DFT results

Cd2SeTe (P3m1), (11-20) surface, 8.9 Å film | HSE06@PBE | ionization potential (IP): 6.02 eV
Cs2SnI6 (Fm-3m), (111) surface, 13.9 Å film | PBE0@PBE | ionization potential (IP): 6.81 eV [measured: Cs2SnI6 (Fm-3m): ionisation energy = 5.94 eV (powder, 300 K, UPS)]
tin monoxide (Pmn21), 2D form, 2-layer-thick film | HSE06+D3(BJ)-ATM | ionization potential (IP): 5.69 eV [measured: SnO (P4/nmm): ionisation energy = 4.65 eV (film, p-type, measured in air, photoelectron spectroscopy in air)]
Cs2InAlBr4Cl2 (I4/mmm), (100) surface, 15.8 Å film | WC (remark: doubtful: the cells may differ in a second way, such as a distortion that only some of them made, so their differences needn't come from the stated change) | ionization potential (IP): 5.77 eV
Ga2SeS (R3m), sheet, 1 layer | r²SCAN+rVV10 (remark: doubtful) | ionization potential (IP): 6.24 eV
nickel(II) bromide (R-3m), 2D form, 1L | LDA | ionization potential (IP): 5.98 eV
CaAgAs (P63/mmc), (11-20) surface, 11.1 Å film | PBE+D3(BJ) | ionization potential (IP): 3.86 eV
InCu3O2 (R-3m), (0001) face, film 13.0 angstroms in thickness | PBE+U | ionization potential (IP): 4.37 eV
In8Se5S3, 2D form | PBE | ionization potential (IP): 6.05 eV
In2GaAlP4 (Cm), (010) face, film 10.0 angstroms in thickness | r2SCAN | ionization potential (IP): 5.59 eV
SnZnTe2 (R3m), 2D form, 1L | TPSS (remark: doubtful) | ionization potential (IP): 4.81 eV
aluminum nitride, (11-20) face, film 7.8 angstroms in thickness | PBE | ionization potential (IP): 5.64 eV [measured: AlN (P63mc): ionisation energy = 9.5 eV (air-exposed epitaxial film, unchanged after sputter and anneal, synchrotron ARUPS)]